Calculated properties

Experimentally, Sb2Te3 (R-3m) has a bulk modulus of 30.2 GPa (powder, high-pressure X-ray diffraction). Within optB88-vdW, Reuss's bound, as under hydrostatic pressure, tellurantimony (antimony telluride) is found to have a compression modulus of 25 GPa.
Experimentally, CaTiO3 (Pnma) has a formation enthalpy of -1660.6 kJ/mol (298 K). cubic calcium titanate (Pm-3m) was studied in r2SCAN+D3, where its formation energy from the elements equals -3.43 eV per atom.
Within PBEsol, Tl3TaS4 (I-43m) is found to have a formation energy from the elements of -0.63 eV per atom.
aluminate sodalite Ca4Al6WO16 (I-43m) was studied in HSE06+D3 (remark: D3 may have made this false), where its computed E_g (direct) equals 5.68 eV.
Within r2SCANh, alpha-P4S3 (Pnma) is found to have a computed E_g (direct) of 3.54 eV.
Within HSEsol, tetraberyllium boride (P4/nmm) is found to have a single-crystal elastic constant C33 of 328 GPa, a single-crystal elastic constant C44 of 184 GPa and a single-crystal elastic constant C66 of 121 GPa.
Within PBE, CoB (Pnma) is found to have a local spin moment on Co of 0.00 μB.
zircon-type gadolinium vanadate was studied in B3LYP, where its formation energy from the elements equals -3.31 eV per atom.
Experiment gives RhGa (Pm-3m) a volume of 13.55 Å³/atom (diffraction). B2 RhGa (Pm-3m) was studied in LAK, where its average volume per atom equals 14.1 Å³/atom.
Experimentally, GdC2 (I4/mmm) has a formation enthalpy of -101.2 kJ/mol (298 K, solid-state galvanic cell). GdC2 (I4/mmm) was studied in r2SCANh, where its formation energy from the elements equals -0.28 eV per atom.
As measured, MgTi2O5 (Cmcm) has a bulk modulus of 165 GPa (karrooite, pseudobrookite type, ordered cations, isothermal, K' fixed at 4, high-pressure X-ray diffraction). Within HSE06+D3, karrooite (magnesium dititanate) (Cmcm) is found to have a compression modulus of 191 GPa.
Experimentally, TbScO3 (Pnma) has a band gap of 5.61 eV (film, ellipsometry). perovskite terbium scandate (r2SCAN-optimized structure) was studied in G₀W₀@HSE06 (remark: 4f levels left out), where its computed E_gap equals 7.61 eV.